First-principles data

formula, space group, case, theory, computed smallest direct gap [eV], experimental value
Ta2O5 (010), Cmmm, 19.5 Å film, r²SCAN, 2.360, "bulk Ta2O5 (Amm2): band gap 4.0 eV (powder, diffuse reflectance)"